Simulation summary

We ran r²SCAN on AgAlS2 (P3m1) (-0.75% uniaxial strain along [0001]) and found that its atomic volume is 18.2 Å³/atom. When unstrained AgAlS2 (P3m1) is measured, the volume is 18.14 Å³/atom (diffraction).
When gallium aluminum arsenide (GaAl2As3) (P3m1, No. 156) is calculated with GGA-PBE, the atomic volume is 23.7 Å³/atom.
We ran PET-MAD-S 1.6 (machine-learned potential) on c-BN (at 12 GPa) and found that its atomic volume is 5.7 Å³/atom. When BN (F-43m) at ambient pressure is measured, the volume is 5.91 Å³/atom (diffraction).
We ran GGA-PBEsol on zirconium niobium carbide (ZrNb3C4) (Pmmm, No. 47) and found that its atomic volume is 11.4 Å³/atom.
When cuprite Cu2O (at 4 GPa) is calculated with TPSS, the atomic volume is 12.7 Å³/atom. Experimentally, Cu2O (Pn-3m) at ambient pressure has a volume of 12.96 Å³/atom (diffraction).
We ran SevenNet-0 (machine-learned potential) on NbMoSiC (P-6m2, No. 187) and found that its atomic volume is 13.6 Å³/atom.
We ran r²SCAN on rutile-type IrO2 and found that its atomic volume is 10.6 Å³/atom. Measurements on it find a volume of 10.68 Å³/atom (diffraction).
We ran MACE-MPA-0 (machine-learned potential) on VZr2CN2 (I4mm, No. 107) and found that its atomic volume is 11.6 Å³/atom.